Calculations on iron in an interstitial position in Mo₈Ga₄₁ in R3̄ with revTPSS yield a binding energy of one added Fe atom of 0.28 eV, a volume that one added Fe atom takes up of 5.5 Å³ and a change of the cell's net moment with one Fe atom added of 0.00 μB. Calculations on Sr2Ga2O5 in Pbca with DFT-r2SCAN yield a density of 5.18 g/cm³, an energy above competing phases of 0 meV/atom and a cohesive energy of 5.20 eV/atom. Calculations on a barium-on-cesium substitution in CsIOF₄ in Pnma with the study of a defect in HSE06 (with r2SCAN's lattice and size correction) yield a defect's acceptor level by HSE06, above the valence-band top of 4.30 eV, a defect's deepest level by HSE06, from the nearer band edge of 2.48 eV and a dopant donor level below the conduction-band bottom, by HSE06 of 2.48 eV. With DFT-r2SCAN, we obtain for Sr₂MgP₂ in Cmc2₁ a density of 3.23 g/cm³, an energy above competing phases of -27 meV/atom and a cohesive energy of 3.65 eV/atom. With DFT-HSE06, we obtain for Sr₃Te₂O₉ in P6₃/mmc a calculated band gap of 4.34 eV. Calculations on matlockite PbClF with DD-RSH-CAM with spin-orbit coupling yield a calculated band gap of 5.09 eV. Measurements on it find an optical gap of 4.59 eV (single crystal, transmission edge). Calculations on VMo₇Br₁₆Cl₈ in Cm with r2SCAN+U+rVV10 yield a density of 4.17 g/cm³ and an energy above competing phases of 46 meV/atom. With DFT-r2SCAN, we obtain for the (100) surface of Ca2GaPN4 in I-4 an ionization energy of 4.90 eV.